{"formula": "rhombohedral NaNdSe2", "sg": "No. 166", "xc": "mTASK", "largest on-site spin moment [μB]": 2.897}
{"formula": "GeCu2O4", "sg": "C2/c", "xc": "AM05", "largest on-site spin moment [μB]": 0.035, "experiment": "GeCu2O4 (I41/amd): ordered moment 0.89 μB (for Cu, 2 K, neutron powder diffraction)"}
{"formula": "BiInSb2Te6", "case": "As incorporated on the Te sublattice (AsTe) (next to 1 In and 2 Sb) in a sheet, substitution level 1/12", "xc": "MS2", "largest on-site spin moment [μB]": 0.123}
{"formula": "Gd2Ge2O7", "sg": "C2/m", "xc": "r2SCAN", "largest on-site spin moment [μB]": 6.920}
{"formula": "monoclinic Al2Ge2O7", "sg": "No. 11", "case": "neutral Ge vacancy defect (VGe) (site 1 of 2), periodic cell with 44 atoms", "xc": "r2SCAN", "largest on-site spin moment [μB]": 0.756}
{"formula": "LaMoO4", "sg": "I41/amd", "xc": "r2SCAN", "largest on-site spin moment [μB]": 0.507}
{"formula": "rhombohedral BiFeO3", "sg": "R3c", "xc": "r2SCAN", "largest on-site spin moment [μB]": 3.956, "experiment": "ordered moment 3.7 μB (perovskite, for Fe, neutron diffraction)"}
{"formula": "(111) cubic Rb2MnI6 surface", "sg": "No. 225", "case": "19.2 Å thin film", "xc": "HISS", "largest on-site spin moment [μB]": 4.168}
{"formula": "trigonal KNiAu3C6N6", "sg": "No. 149", "xc": "LDA", "largest on-site spin moment [μB]": 1.551}
{"formula": "(001) cubic MnO2 surface", "sg": "No. 227", "case": "4.0 Å thin film", "xc": "HSE06", "remark": "not the ground state", "largest on-site spin moment [μB]": 2.680}
{"formula": "orthorhombic Zn2MnPN4", "sg": "No. 42", "xc": "r²SCAN+rVV10", "largest on-site spin moment [μB]": 3.451}
{"formula": "(100) orthorhombic CaNi2O5 surface", "sg": "No. 59", "case": "5.4 Å thin film", "xc": "vdW-DF2", "largest on-site spin moment [μB]": 0.686}
{"formula": "(11-20) rhombohedral KRhF6 surface", "sg": "No. 166", "case": "3.8 Å thin film", "xc": "r2SCAN", "largest on-site spin moment [μB]": 1.278}
{"formula": "rhombohedral InCr3VTe8", "sg": "No. 160", "xc": "HSE12", "largest on-site spin moment [μB]": 3.462}
{"formula": "monoclinic Cs2CdI4", "sg": "No. 11", "case": "neutral I vacancy defect (VI) (5-fold site), periodic cell with 28 atoms", "xc": "SCAN+rVV10", "largest on-site spin moment [μB]": 0.228}
{"formula": "monoclinic Ca2FeN2", "sg": "No. 12", "xc": "HSE06", "remark": "not the ground state", "largest on-site spin moment [μB]": 1.943}
{"formula": "orthorhombic NbVO5", "sg": "No. 62", "case": "In incorporated on the vanadium sublattice (In(V)), substitution level 1/4", "xc": "BEEF-vdW", "largest on-site spin moment [μB]": 0.449}
{"formula": "triclinic NiV2F12", "sg": "No. 2", "case": "nanosheet, 1L nanosheet", "xc": "r²SCAN+rVV10", "largest on-site spin moment [μB]": 1.754}
{"formula": "GdCuOSe", "sg": "P4/nmm", "xc": "r2SCAN", "largest on-site spin moment [μB]": 6.747}
{"formula": "tetragonal Rb2CrF5", "sg": "No. 123", "xc": "PBEsol", "largest on-site spin moment [μB]": 2.459}
{"formula": "sinoite (Si2N2O)", "case": "Nb incorporated on the Si sublattice (NbSi), substitution level 1/16", "xc": "PBEsol", "remark": "doubtful: two programs disagree under PBEsol", "largest on-site spin moment [μB]": 0.447}
{"formula": "monoclinic MnCO3", "sg": "No. 13", "xc": "LDA", "remark": "not the ground state", "largest on-site spin moment [μB]": 4.807, "experiment": "MnCO3 (calcite, R-3c): ordered moment 5 μB (for Mn)"}
{"formula": "(100) monoclinic Ni5O8 surface", "sg": "No. 12", "case": "9.0 Å thin film", "xc": "r2SCAN", "remark": "not the ground state", "largest on-site spin moment [μB]": 1.566}
{"formula": "CsYbCoS3", "sg": "Cmcm", "xc": "PBEsol", "remark": "4f moments left out", "largest on-site spin moment [μB]": 0.700}
{"formula": "trigonal SrRuCoO6", "sg": "No. 149", "xc": "r2SCAN", "largest on-site spin moment [μB]": 1.146}
{"formula": "orthorhombic MoI3", "sg": "No. 59", "xc": "rVV10", "largest on-site spin moment [μB]": 1.829}
{"formula": "rhombohedral NpO2F2", "sg": "No. 166", "xc": "HSE12s", "largest on-site spin moment [μB]": 1.134}
{"formula": "(100) tetragonal U2Co2In surface", "sg": "No. 127", "case": "14.6 Å thin film", "xc": "PBEsol", "remark": "doubtful", "largest on-site spin moment [μB]": 1.664}
{"formula": "inverse trirutile Cr2WO6", "sg": "P42/mnm", "case": "(100) surface, 9.1 Å film", "xc": "AM05", "remark": "not the ground state", "largest on-site spin moment [μB]": 2.721}
{"formula": "y-Y2Si2O7", "case": "W incorporated on the Y sublattice (WY), substitution level 1/8", "xc": "r2SCAN", "remark": "doubtful: two programs disagree under PBEsol", "largest on-site spin moment [μB]": 1.743}
{"formula": "(010) monoclinic Na2CrF4 surface", "sg": "No. 14", "case": "9.4 Å thin film", "xc": "HSE06", "largest on-site spin moment [μB]": 3.302}
{"formula": "CaEuPBr", "sg": "P2/m", "xc": "PBEsol", "largest on-site spin moment [μB]": 6.562, "mixing energy relative to Eu2PBr and Ca2PBr in the R-3m structure [meV per atom]": 12.28}